{"compound": "MgCu2SiSe4", "space_group": "Pmn21", "system": "+1% uniaxial strain along [010]", "method": "GGA-PBEsol", "hole eff. mass (directional harmonic avg.) [m_e]": 0.379, "elastic strain energy [meV per atom]": 0.411, "uniaxial stress σ (positive in tension) [GPa]": 0.632}
{"compound": "orthorhombic KLaHf2O6", "space_group": "No. 38", "method": "TPSS", "hole eff. mass (directional harmonic avg.) [m_e]": 1.357}
{"compound": "HgPb3Se2Te2", "space_group": "Cmmm", "method": "LDA", "remark": "doubtful: it includes the strain energy of another functional's geometry", "formation energy from the elements [eV per atom]": -0.30}
{"compound": "monoclinic C24H28N2O4", "space_group": "No. 15", "system": "external pressure of 1 GPa", "method": "r²SCAN+D3(BJ)", "V/N [Å^3/atom]": 8.4, "expt.": "C24H28N2O4 (C2/c) at ambient pressure: volume = 9.47 Å³/atom (173 K, diffraction)"}
{"compound": "rhombohedral NiCdF6", "space_group": "No. 148", "system": "uniaxial strain ∥ [0001]: +2%", "method": "HSE", "theoretical band gap [eV]": 3.85}
{"compound": "monoclinic C10H8I2N2Pt", "space_group": "No. 15", "system": "external pressure of 1.5 GPa", "method": "LDA", "remark": "doubtful", "electron effective mass [m_e]": 2.21}
{"compound": "rhombohedral Y2Fe17", "space_group": "No. 166", "method": "PBEsol+DMFT", "max. long-lived d moment (PM state) [Bohr magnetons]": 1.321, "largest instantaneous d-electron local moment [Bohr magnetons]": 2.194, "mass enhancement m*/m": 2.680}
{"compound": "tetragonal AgCu2HfSe4", "space_group": "No. 121", "method": "r²SCAN", "density of states N(E) averaged over approximately EF ± 0.2 eV [states/eV per atom]": 0.899}
{"compound": "orthorhombic Nb6MoCo", "space_group": "No. 47", "method": "MACE-MPA-0 (machine-learned potential)", "bulk modulus [GPa]": 211}
{"compound": "orthorhombic CrTi2HfN4", "space_group": "No. 65", "method": "HSE", "net spin moment [μB/atom]": 0.25}
{"compound": "trigonal Ni2Au2In5Bi", "space_group": "No. 156", "method": "GGA-PBEsol", "remark": "doubtful: it relaxed to a cell whose proportions differ from the given one's by over 8%", "theoretical band gap [eV]": 0.00}
{"compound": "tetragonal TiPt2Al", "space_group": "No. 123", "method": "HSE", "frequency of the lowest Γ-point optical mode (negative values denote imaginary frequencies) [cm^-1]": 79.97}
{"compound": "triclinic Ag5Zn2", "space_group": "No. 2", "method": "GGA-PBEsol", "D_calc [g cm⁻³]": 10.01, "mean nearest-neighbor separation [Å]": 2.736, "lattice parameter along the a axis [Å]": 4.818, "b [Å]": 4.878, "length of lattice vector c [Å]": 4.978, "⟨dNN⟩ (Zn site, 12-fold coordination) [Å]": 2.813}
{"compound": "monoclinic BaMg2Si2O7", "space_group": "No. 15", "system": "uniaxial strain ∥ [100]: -2%", "method": "DD-r²SCANH", "theoretical band gap [eV]": 8.66}
{"compound": "LaSc3O6", "space_group": "R-3", "method": "HSE", "strong-absorption onset (α = 10 μm⁻¹) [eV]": 6.106, "reflectivity at 589 nm [%]": 10.09, "refractive index at 589 nm": 1.931, "Im(ñ) at 589 nm": 0.000, "refractive index at 193 nm": 2.624, "Im(ñ) at 193 nm": 0.336}
{"compound": "beta-cristobalite SiO2", "space_group": "No. 122", "system": "sheared by +6.75% between the [100] and [001] axes", "method": "GGA-PBEsol", "elastic strain energy [meV per atom]": 5.428, "shearing stress [GPa]": 1.898}
{"compound": "Sr2Pt3AuGa4", "space_group": "P-4m2", "system": "+2% biaxial strain in the (001) plane", "method": "optB86b-vdW", "theoretical band gap [eV]": 0.00}
{"compound": "orthorhombic Fe4CoNi2", "space_group": "No. 42", "system": "biaxial ε∥ = +1%, (001) plane", "method": "PBEsol+DMFT", "max. long-lived d moment (PM state) [Bohr magnetons]": 2.143, "largest instantaneous d-electron local moment [Bohr magnetons]": 2.526}
{"compound": "orthorhombic BaBF5", "space_group": "No. 31", "method": "GGA-PBEsol", "strong-absorption onset (α = 10 μm⁻¹) [eV]": 8.660, "reflectivity at 589 nm [%]": 4.369, "refractive index at 589 nm": 1.528, "Im(ñ) at 589 nm": 0.000, "refractive index at 193 nm": 1.654, "Im(ñ) at 193 nm": 0.000}
{"compound": "monoclinic TaPtSe4", "space_group": "No. 10", "system": "external pressure of 1 GPa", "method": "r²SCAN", "density of states N(E) averaged over approximately EF ± 0.2 eV [states/eV per atom]": 0.516}
{"compound": "rhombohedral C3H12GaN", "space_group": "No. 160", "system": "external pressure of 8 GPa", "method": "HSE06+D3", "theoretical minimum direct energy gap [eV]": 6.856}
{"compound": "monoclinic SnBr2I2", "space_group": "No. 15", "system": "external pressure of 0.5 GPa", "method": "LDA", "electron effective mass [m_e]": 0.75}
{"compound": "tetragonal VCoGe", "space_group": "No. 131", "method": "PBEsol+DMFT", "max. long-lived d moment (PM state) [Bohr magnetons]": 0.388, "largest instantaneous d-electron local moment [Bohr magnetons]": 1.954, "mass enhancement m*/m": 1.419}
{"compound": "orthorhombic Fe3Ni", "space_group": "No. 71", "method": "BLYP", "density of states N(E) averaged over approximately EF ± 0.2 eV [states/eV per atom]": 0.981, "⟨vF⟩ [10⁵ m/s]": 2.744, "spin polarization near the Fermi level [%]": -54.66, "maximum site-projected spin moment [Bohr magnetons]": 2.588}
{"compound": "tetragonal Mg4Sc6HfZr", "space_group": "No. 139", "method": "GGA-PBEsol", "density of states N(E) averaged over approximately EF ± 0.4 eV [states/eV per atom]": 1.119}
{"compound": "monoclinic Mo2SSe3", "space_group": "No. 6", "method": "r²SCAN+rVV10", "lattice parameter along the a axis [Å]": 5.926, "b [Å]": 3.259, "length of lattice vector c [Å]": 6.410, "D_calc [g cm⁻³]": 6.181, "mean nearest-neighbor separation [Å]": 2.478}
{"compound": "trigonal CaTcF6", "space_group": "No. 149", "method": "PET-MAD-S 1.6 (machine-learned potential)", "V/N [Å^3/atom]": 14.6}
{"compound": "tetragonal HfWAg", "space_group": "No. 129", "system": "lattice fixed to that of HfTaAg", "method": "GGA-PBEsol", "theoretical band gap [eV]": 0.00}
{"compound": "monoclinic AsFCl2", "space_group": "No. 8", "system": "external pressure of 2 GPa", "method": "optB88-vdW", "hole eff. mass (directional harmonic avg.) [m_e]": 1.413}
{"compound": "tetragonal Ca4Bi2O", "space_group": "No. 139", "system": "+1.5% uniaxial deformation along [100], cell otherwise fixed", "method": "HSE12", "theoretical band gap [eV]": 1.68}
{"compound": "rhombohedral Ni6SiGe", "space_group": "No. 166", "system": "uniaxial strain ∥ [0001]: +1%", "method": "r²SCAN", "density of states N(E) averaged over approximately EF ± 0.4 eV [states/eV per atom]": 0.632, "elastic strain energy [meV per atom]": 1.053, "uniaxial stress σ (positive in tension) [GPa]": 3.183}
{"compound": "CdSnSeTe", "system": "sheet, +1% biaxial strain in its plane", "method": "GGA-PBEsol", "remark": "doubtful", "CBM depth below vacuum [eV]": 4.59}